hexagonal SrNi in P6_3/mmc, #194, lattice parameters set to BaNi values by PBEsol → calculated energy gap 0.00 eV
rhombohedral Ca2Co3Cu in R-3m, #166, lattice parameters set to Ca2Co3Au values by HSE06 → calculated energy gap 0.00 eV
trigonal BaMgO2 in P3_121, #152 by r2SCAN+D3(BJ)-ATM → calculated energy gap 3.83 eV
TaNO in C2/m, +2.4% biaxial strain in the (100) plane, other dimensions held by r2SCAN → calculated energy gap 2.34 eV; vs measured: unstrained TaNO (C2/m): band gap 2.03 eV (powder, optical)
orthorhombic dicopper tin trisulfide in Imm2, #44, +1% isotropic strain within the (001) plane by HSE06 (remark: doubtful) → calculated energy gap 0.58 eV
orthorhombic YGa2AlN4 in Pmm2, #25 by HSE06 → calculated energy gap 2.81 eV
trigonal CaBi2O6 in P-31m, #162, +0.5% isotropic strain within the (0001) plane by HSE06 → calculated energy gap 2.72 eV
La2CuOsSi6 in Amm2 by HSE06 → calculated energy gap 0.00 eV
orthorhombic strontium peroxide in Immm, #71 by HSE06 → calculated energy gap 4.24 eV
monoclinic MgZnHgO3 in P2/m, #10, +2% strain applied along the [001] axis by B1WC → calculated energy gap 2.26 eV
monoclinic AgBi3O6 in P2/m, #10 by DD-RSH-CAM → calculated energy gap 2.00 eV
tetragonal Sc2CS in I-42d, #122 by DD-r2SCANH → calculated energy gap 1.96 eV
orthorhombic SrGeO2 in Pmmn, #59 by HSE06 → calculated energy gap 2.92 eV
hexagonal Ti2RhC in P6_3/mmc, #194 by r2SCAN+SOC → calculated energy gap 0.00 eV
Sc2O2S in P-3m1, +3% biaxial strain in the (0001) plane by HSE06 → calculated energy gap 3.39 eV
tetragonal CsCuC2 in P4/mmm, #123 by r2SCAN+SOC → calculated energy gap 1.73 eV
tetragonal niobium nitride in I4_1md, #109, -2.4% isotropic strain within the (001) plane by TASK → calculated energy gap 0.29 eV; vs measured: unstrained NbN (phase not stated): band gap 0 eV (a metal, no gap)
tetragonal Hf2TaC2N in I4mm, #107 by HISS+SOC → calculated energy gap 0.00 eV
tetragonal CsMg4PAs2 in P4/mmm, #123 by GW (G₀W₀@HSE06) → calculated energy gap 2.22 eV
trigonal ordered Al0.25Ga0.75P0.5As0.5 in P3m1, #156, under 4 GPa by r2SCAN+rVV10 → calculated energy gap 1.32 eV
MgMo2O4 in Fd-3m, at 3 GPa by HSE06 → calculated energy gap 0.00 eV
tetragonal HfNbAg in P4/nmm, #129 by WC → calculated energy gap 0.00 eV
tetragonal NbIr in P4/mmm, #123, under uniaxial strain of -1.5% in the [100] direction, other dimensions fixed by r2SCAN → calculated energy gap 0.00 eV; vs measured: unstrained NbIr (phase not stated): band gap 0 eV (a metal, no gap)
monoclinic In2GaAs2Bi in Cm, #8 by HISS → calculated energy gap 0.00 eV